Calculated properties

Task: estimate the r2SCAN result for PtPdSi2 (Pmn21, no. 31) (+3% axial strain along [010] at fixed cross-section).
Answer: average distance from each atom to its closest neighbor 2.441 angstrom, shortest Si–neighbor distance in the first coordination shell 2.433 angstrom and maximum first-shell Si–neighbour separation r_max 2.888 angstrom

Task: estimate the PBE+U result for Bi2FeAlO6 (R3, no. 146).
Answer: orientationally averaged effective hole mass (harmonic average) 1.849 m_e and largest local magnetic moment (spin contribution) 3.915 Bohr magnetons

Task: estimate the PBEsol result for Ba3ZrTi2O9 (Cmm2, no. 35).
Answer: mass per unit volume 6.090 g/cm^3, average distance from each atom to its closest neighbor 2.111 angstrom, a-axis lattice constant 5.697 angstrom, lattice parameter b 17.10 angstrom, cell parameter along the c axis 4.159 angstrom and ⟨d_NN⟩ (Zr site, 6-fold coordination) 2.091 angstrom

Task: estimate the PBEsol result for CuRhAl (Pmmm).
Answer: near-Fermi-level density of states (DOS, window half-width ≈ 0.2 eV) 0.381 states/eV per atom and mean Fermi velocity ⟨v_F⟩ 7.079 10⁵ m/s

Task: estimate the r2SCAN result for GaSc3O6 (R3) (+0.5% biaxial strain in the (0001) plane).
Answer: a-axis lattice constant 5.289 angstrom, cell parameter along the c axis 14.00 angstrom, mass per unit volume 4.415 g/cm^3, average distance from each atom to its closest neighbor 2.021 angstrom, shortest Ga–neighbor distance in the first coordination shell 1.966 angstrom and maximum first-shell Ga–neighbour separation r_max 2.101 angstrom

Task: estimate the PBE result for GaP.
Answer: average volume per atom 21 A^3/atom
In the lab, GaP (F-43m) shows a volume of 20.24 Å³/atom (diffraction).

Q: What does SevenNet-0 (machine-learned potential) give for NbZr2O6 (Immm, no. 71)?
A: The E_form is -3.0 eV per atom.

Task: estimate the rev-vdW-DF2 result for Ge3S2Se2Te2 (C2/m, no. 12).
Answer: mass per unit volume 5.359 g/cm^3, average distance from each atom to its closest neighbor 2.533 angstrom, a-axis lattice constant 14.01 angstrom, lattice parameter b 3.371 angstrom, cell parameter along the c axis 9.593 angstrom and ∠(a, c) of the conventional cell 108.0 deg

Task: estimate the HSE06@PBE result for MgZn2O3 (Cm, no. 8) (-1% (010) biaxial strain).
Answer: theoretical band gap E_g 3.2 eV
In experiments on MgZn2O3 (alloy, P63mc), the band gap is 3.99 eV (film, optical transmission).

Q: What does PBE give for MnPtNiGa (F-43m)?
A: The E_form is -0.4 eV per atom.

Q: What does LDA give for Rb8GaNbO8 (C2/m)?
A: The average volume per atom is 20 A^3/atom.

Q: What does r2SCAN give for CuAlTi2O6 (R3, no. 146) (ε_biax = -2.25% in the (0001) plane, all other strains zero)?
A: The average distance from each atom to its closest neighbor is 1.875 angstrom, the shortest Al–neighbor distance in the first coordination shell is 1.863 angstrom and the maximum first-shell Al–neighbour separation r_max is 1.935 angstrom.

Q: What does PET-MAD-S 1.6+D3(BJ) (machine-learned potential) give for a two-dimensional (2D) nanosheet of WTe2 (remark: without LO-TO splitting)?
A: The ω_max(Γ) is 239 cm⁻¹.

Task: estimate the PBE result for Zr2AlN MAX phase (-1% (0001) biaxial strain).
Answer: near-Fermi-level density of states (DOS, window half-width ≈ 0.2 eV) 0.397 states/eV per atom, E_strained − E_unstrained 3.019 meV per atom and average in-plane normal stress (+ tensile, − compressive) -2.847 GPa

Q: What does r2SCANh give for K2WO4 (C2/m) (at 12 GPa)?
A: The theoretical band gap E_g is 6.2 eV.

Q: What does PBEsol give for HgCd2S2Se (Imm2) (on the lattice of HgZn2S2Se)?
A: The average distance from each atom to its closest neighbor is 2.407 angstrom and the ⟨d_NN⟩ (Cd site, 4-fold coordination) is 2.415 angstrom.